Simulation summary

We ran r2SCAN on beta-mercury(II) sulfide [F-43m] (uniaxially strained by +1% along [001]) (remark: without LO-TO splitting) and found that its maximum zone-center phonon frequency (no LO-TO splitting) is 161 cm^-1. As measured, HgS (F-43m) has a highest zone-centre phonon of 177 cm⁻¹ (film, optical spectra).
We ran PBEsol on TaFePtPd [I-4m2] (-2% isotropic strain within the (001) plane) and found that its volume per atom is 14.1 Å^3/atom.
When ordered Sn<sub>0.25</sub>Si<sub>0.25</sub>Ge<sub>0.5</sub> [R3m] (+1.5% isotropic strain within the (0001) plane) is calculated with PBEsol, the density of states N(E) averaged over approximately E<sub>F</sub> ± 0.2 eV is 0.055 states/eV per atom, the total energy per atom referenced to zero strain is 4.545 meV per atom and the average in-plane stress (tensile positive) is 2.032 GPa.
We ran PBEsol on ordered BaTeSe<sub>0.5</sub>S<sub>1.5</sub> [Fmm2] and found that its formation enthalpy is -1.10 eV/atom.
When ordered Mg<sub>0.5</sub>Zn<sub>0.5</sub>O [P3m1] (+2% isotropic strain within the (0001) plane) is calculated with r2SCAN, the perpendicular strain ε<sub>⊥</sub> along the (0001) normal is -2.585 %.
We ran BEEF-vdW on ordered MoTe<sub>0.5</sub>Se<sub>1.5</sub> [C2/m] and found that its volume per atom is 23.6 Å^3/atom.
When RhPtAl2 [Pmmm] is calculated with MACE-MPA-0 (machine-learned potential), the formation enthalpy is -1.01 eV/atom.
When rutile germanium(IV) oxide (shear strain of +2.25% between the [001] and [110] directions) is calculated with HSE06, the wavenumber of the lowest-lying optical phonon at the Brillouin zone centre (negative if imaginary) is 173.1 cm^-1.